r2SCAN+rVV10 predicts that an isolated sheet of SnBiSbTe4 (remark: doubtful) has an ionization potential of 5.29 eV.
r²SCAN predicts that Ru4Ir2CoNi in P4/mmm (1:1 superlattice) has a density of states within about 0.4 eV of the Fermi level of 1.265 states/eV per atom.
PBEsol gives Mg3Zn3S4Se2 in R3 (1:1 superlattice) a volume of 22.0 Å³/atom.
PBEsol gives Au in Fm-3m a density of states within about 0.4 eV of the Fermi level of 0.284 states/eV per atom.
LDA gives AlVS4 in P2/m a density of states within about 0.4 eV of the Fermi level of 0.440 states/eV per atom.
PBE gives CoNiGe4 in P4/mmm a volume of 15.5 Å³/atom.
PBEsol predicts that InI in Cmcm has a lattice constant a of 4.744 Å, a lattice constant b of 12.46 Å, a lattice constant c of 4.689 Å, a density of 5.791 g/cm³, a mean distance to the nearest neighbour of 3.207 Å and a mean distance from I to its 5 nearest neighbours of 3.351 Å. As measured, InI (Cmcm) has a = 4.763, b = 12.781, c = 4.909 Å (diffraction, on the paper's own axes) and a density of 5310 kg/m³.
PBEsol gives Fe2MnCoPd2Ni2 in Pmmm (2:2 superlattice) a mean distance from Mn to its 12 nearest neighbours of 2.580 Å.
PBE+D3(BJ) predicts that MoWSSe3 in P3m1 (2:2 superlattice) has a calculated band gap of 0.69 eV.
PBEsol gives MnFeW2Si4 in Pmm2 (1:1 superlattice) a mean distance from Fe to its 7 nearest neighbours of 2.484 Å.
SevenNet-l3i5 (machine-learned potential) predicts that TaNbO4F2 in P4/mmm (1:1 superlattice) has a bulk modulus of 171 GPa.
PBE predicts that Hg4TeSSe2 in P3m1 (2:2 superlattice) has a calculated band gap of 0.00 eV.
HSE06@PBE gives an isolated sheet of InGaTe2 (180°-twisted bilayer with Te in the hollow position) (remark: doubtful) an electron affinity of 3.77 eV.
rev-vdW-DF2 predicts that a sheet of WSe2 (two layers, turned 180°, Se over W) has a binding energy of the two layers of 0.344 J/m².
PET-MAD-S 1.6+D3(BJ) (machine-learned potential) predicts that BaSrF4 in P4/mmm (1:1 superlattice) has a bulk modulus of 67 GPa.
PBE+D3(BJ) predicts that an isolated sheet of MoSTe (bilayer, 0° twist, Te atop Mo) (remark: doubtful) has a work function of 5.88 eV.
PBE predicts that Mn2Cd2AsPI2 in P3m1 (1 + 1 superlattice) has a formation energy of -0.06 eV/atom.
PBE+D3(BJ) gives 1T-TiSe2 in P-3m1 a volume of 20.5 Å³/atom. Measurements on it find a volume of 21.60 Å³/atom (diffraction).
PBEsol gives ZrNbCN in R3m a formation energy of -1.23 eV/atom.
PBE gives Fe2CoAu in Pmmm a formation energy of 0.08 eV/atom.
PBE+D3 predicts that an isolated sheet of InGaS2 (bilayer, 180° twist, S on top of Ga) (remark: doubtful) has an ionization potential of 5.73 eV.
PBEsol gives Ga2AlInN2As2 in P3m1 (2:2 superlattice) a volume of 17.6 Å³/atom.
r²SCAN gives an isolated sheet of InS (180°-twisted bilayer with S in the hollow position) a calculated smallest direct gap of 1.831 eV.
HSEsol gives an isolated sheet of SnSSe (bilayer, 180° twist, Se on top of Sn) (remark: doubtful) an electron affinity of 5.58 eV.
vdW-DF-cx gives PdBr2 in R-3m a volume of 23.3 Å³/atom. Measurements on PdBr2 (C2/c) find a volume of 27.39 Å³/atom (diffraction).
PBE predicts that FeB-type HfSi in Pnma has a density of states within about 0.4 eV of the Fermi level of 0.277 states/eV per atom.
PET-MAD-S 1.6 (machine-learned potential) predicts that Zr2CN in C2/m has a formation energy of -1.58 eV/atom.
PBE predicts that cubic LaTiO3 in Pm-3m has a volume of 12.4 Å³/atom. In the lab, it shows a volume of 12.05 Å³/atom (diffraction).
PBE gives In2Al2SbAs2P in Pmm2 (3:3 superlattice) a density of 4.484 g/cm³, a mean distance to the nearest neighbour of 2.542 Å, a lattice constant a of 4.256 Å, a lattice constant b of 25.54 Å, a lattice constant c of 5.990 Å and a mean distance from Sb to its 4 nearest neighbours of 2.716 Å.
PBE+D3(BJ) predicts that an isolated sheet of HfSSe (bilayer, 0° twist, S atop S) has an electron affinity of 5.06 eV.
SCAN gives RuRhCoNi in Pm (1 + 1 superlattice) a magnetic moment of 0.74 μB/atom.
SevenNet-0 (machine-learned potential) gives TaNbC2 in P-3m1 a formation energy of -0.49 eV/atom.